Calculated properties

Within PET-MAD-S 1.6 (machine-learned potential), ZnInNO [Pmc2_1] is found to have a mean lattice thermal conductivity at 300 K of 18.33 W/(m K) and a mean lattice thermal conductivity at 300 K with a single isotope of each element of 18.68 W/(m K). VSn3 [I4/mmm] was studied in PBEsol+DMFT, where its largest lasting moment of a d shell in the paramagnet equals 3.349 μB and its largest instantaneous moment of a d shell equals 3.541 μB. Within PET-OMat-S (machine-learned potential), Rb2AuCl [Fm-3m] is found to have a bulk modulus of 13 GPa. PtCu2In [I-4m2] was studied in DFT-r2SCAN, where its density equals 12.39 g/cm³, its mean distance to the nearest neighbour equals 2.722 Å, its lattice constant a equals 3.850 Å, its lattice constant c equals 7.901 Å and its mean distance from the Cu site to its 12 nearest neighbours equals 2.746 Å. Within DFT-PBEsol, YTaN2O [Pmc21] is found to have a computed band gap of 1.4 eV. Measurements on YTaN2O (alloy, Pnma) find a band gap of 2.1 eV (diffuse reflectance). TiNb2Mo3 [Cmm2] (+3.6% equibiaxial strain in (100), other strain components zero) was studied in DFT-PBEsol (remark: without LO-TO splitting), where its top optical phonon equals 218 cm-1. Cs4AuBr3 [Cmmm] was studied in PET-OMat-S (machine-learned potential), where its bulk modulus equals 10 GPa. Within MACE-MPA-0 (machine-learned potential), cubic double perovskite Ba2LuBiO6 is found to have a volume of 16 Å³/atom. NiPd2Zn [Fm-3m] (at the lattice parameters of NiAu2Zn) was studied in PBEsol+DMFT, where its largest lasting moment of a d shell in the paramagnet equals 0.907 μB and its largest instantaneous moment of a d shell equals 1.035 μB. half-Heusler HfIrBi was studied in DFT-r2SCAN, where its density equals 14.57 g/cm³, its mean distance to the nearest neighbour equals 2.779 Å, its lattice constant a equals 6.418 Å and its mean distance from the Ir site to its 8 nearest neighbours equals 2.779 Å. Within r²SCANh, Na2CdSnCl6 [R3] is found to have a computed band gap of 3.8 eV. ZrZn2Ga [P4/mmm] was studied in DFT (LDA), where its density of states within about 0.2 eV of the Fermi level equals 0.320 states/eV per atom and its mean Fermi velocity equals 6.262 10⁵ m/s. Within r²SCAN+rVV10+SOC, Ce2N2Se [P-3m1] (-3% equibiaxial strain in (0001)) is found to have a volume of 18 Å³/atom. Within DFT-PBEsol, In2Si2O7 [C2/m] is found to have a lowest optical phonon at the zone centre (negative if imaginary) of 106.3 cm⁻¹, a mean electronic relative permittivity of 3.514 and a long-wavelength refractive index (mean over directions) of 1.875. Within r²SCAN+D3(BJ), MgAcGeBr [R-3m] (at 1.5 GPa) is found to have a volume of 29 Å³/atom. Within DFT-r2SCAN, wurtzite AlP (at 3 GPa) is found to have a volume of 20 Å³/atom. Within DFT-r2SCAN, Lu2YAlO6 [R-3] is found to have a computed band gap of 4.6 eV. Within DFT-r2SCAN, Rb2ZrCl2I4 [C2/m] is found to have a volume of 39 Å³/atom. Within DFT-r2SCAN, SnHg2Cd2S5 [Imm2] is found to have a mean electron mass of 0.19 m_e. V2MnFe [Fm-3m] was studied in DFT-PBEsol, where its net moment equals 0.1 μB/atom. Within DFT-PBEsol, Ti6Zn2C [P4/mmm] is found to have a lowest optical phonon at the zone centre (negative if imaginary) of 129.7 cm⁻¹. Ag2Cu [P6_3/mmc] (at the lattice parameters of Pt2Cu) was studied in DFT-r2SCAN, where its resistivity times mean free path, ρλ (along c) equals 8.370 10⁻¹⁶ Ω m². Within DFT (LDA), Sc2TiGaO [P4/mmm] is found to have a density of states within about 0.2 eV of the Fermi level of 0.779 states/eV per atom and a largest spin moment on one atom of 0.000 μB. K2TeCl4I2 [I4/m] was studied in DD-r²SCANH, where its computed band gap equals 3.4 eV.